Calculated properties

Compound, Symmetry, Theory, Equilibrium volume predicted by a machine-learned interatomic potential [Å^3/atom], Formation energy ΔE_f with structures relaxed and evaluated by a machine-learned interatomic potential [eV/atom], "ML-potential decomposition energy (negative if stable, all structures relaxed with the same potential) [meV atom⁻¹]", measured
rhombohedral NbPSe, R-3m, "the learned potential PET-MAD, at its own relaxed structure and not DFT's", 20.38, -0.846, 30, NbPSe (Immm): volume 17.15 Å³/atom (diffraction)
monoclinic AuOF3, C2, "the learned potential PET-OMATPES, at its own relaxed structure and not DFT's", 15.89, -0.859, 42, -
monoclinic iron arsenide (Fe3As2), C2/m, "the learned potential PET-OMATPES, at its own relaxed structure and not DFT's", 14.35, -0.019, 72, -
cubic barium molybdenum nitride (Ba3MoN4), P-43m, "the learned potential PET-MAD, at its own relaxed structure and not DFT's", 22.14, -0.850, 243, -
cubic TiIn3 intermetallic, Pm-3m, "the learned potential PET-MAD, at its own relaxed structure and not DFT's", 21.16, -0.091, 109, -
orthorhombic strontium pyroantimonate, Cmc21, "the learned potential PET-MAD, at its own relaxed structure and not DFT's", 14.01, -2.207, 119, -
triclinic Ag2AlBO4, P-1, "the learned potential PET-MAD, at its own relaxed structure and not DFT's", 11.08, -1.816, 120, -
triclinic calcium nickel nitride (CaNiN2), P1, "the learned potential PET-OMATPES, at its own relaxed structure and not DFT's", 15.80, -0.408, 147, -
Mn4Si7, C2/m, "the learned potential PET-OMATPES, at its own relaxed structure and not DFT's", 11.60, -0.283, -3, "Mn4Si7 (P-4c2): volume 12.12 Å³/atom (diffraction), formation enthalpy -308.5 kJ/mol (298 K)"
rhombohedral nickel zirconium nitride (NiZr2N3), R-3m, "the learned potential PET-OMATPES, at its own relaxed structure and not DFT's", 13.19, -1.289, 125, -
Cu3Si, Cmcm, "the learned potential PET-MAD, at its own relaxed structure and not DFT's", 11.79, -0.047, 31, "Cu3Si (phase not stated): formation enthalpy -13.6 kJ/mol, or -0.0352 eV/atom"
La2PtSe4, P21/c, "the learned potential PET-MAD, at its own relaxed structure and not DFT's", 25.66, -1.761, 26, -
orthorhombic GeIrO4, Cmcm, "the learned potential PET-MAD, at its own relaxed structure and not DFT's", 11.66, -1.120, 262, -
triclinic AgAuO4H4, P-1, "the learned potential PET-MAD, at its own relaxed structure and not DFT's", 10.16, -0.674, 38, -
Ag3AlB2O6, P1, "the learned potential PET-MAD, at its own relaxed structure and not DFT's", 14.19, -1.755, 100, -
trigonal Sr2RhSe3F, P-3, "the learned potential PET-MAD, at its own relaxed structure and not DFT's", 23.70, -1.879, 245, -
orthorhombic Mn2SnSiO6, Pnma, "the learned potential PET-OMATPES, at its own relaxed structure and not DFT's", 12.12, -2.181, 82, -
monoclinic indium boride (InB), C2/m, "the learned potential PET-MAD, at its own relaxed structure and not DFT's", 18.13, 0.221, 221, -
triclinic barium lutetium oxide (Ba2LuO5), P1, "the learned potential PET-MAD, at its own relaxed structure and not DFT's", 17.11, -2.652, 108, -
tetragonal yttrium zinc oxide (Y2Zn2O5), I-42d, "the learned potential PET-MAD, at its own relaxed structure and not DFT's", 12.01, -2.788, 114, -
orthorhombic Ca3Al4 intermetallic, Immm, "the learned potential PET-MAD, at its own relaxed structure and not DFT's", 25.20, -0.258, 63, -
LaBeBCO6, P21, "the learned potential PET-MAD, at its own relaxed structure and not DFT's", 10.42, -2.654, 86, -
Be2GeO4, Pc, "the learned potential PET-MAD, at its own relaxed structure and not DFT's", 9.29, -2.447, 56, -
NbAl, P4/mmm, "the learned potential PET-MAD, at its own relaxed structure and not DFT's", 16.63, -0.329, 66, -
monoclinic silver rhodium hafnium oxide (Ag2RhHfO5), P21, "the learned potential PET-MAD, at its own relaxed structure and not DFT's", 12.77, -1.562, 74, -
triclinic niobium germanide (NbGe), P1, "the learned potential PET-MAD, at its own relaxed structure and not DFT's", 17.20, -0.168, 288, -
rhombohedral trizinc diantimonide, R3m, "the learned potential PET-MAD, at its own relaxed structure and not DFT's", 24.85, -0.027, 41, Zn3Sb2 (phase not stated): formation enthalpy -30.5 kJ/mol (298 K)
PbMgCO4, Pnma, "the learned potential PET-MAD, at its own relaxed structure and not DFT's", 12.89, -1.927, 14, -
monoclinic silver barium zinc oxide (AgBaZnO3), Cc, "the learned potential PET-MAD, at its own relaxed structure and not DFT's", 16.22, -1.393, 253, -
ZrSi2N4, Cc, "the learned potential PET-MAD, at its own relaxed structure and not DFT's", 12.20, -1.349, 106, -
monoclinic AuGeN, P21/m, "the learned potential PET-MAD, at its own relaxed structure and not DFT's", 15.15, -0.030, 62, -
Cu3PdSbSe5, P21, "the learned potential PET-MAD, at its own relaxed structure and not DFT's", 21.93, -0.268, 8, -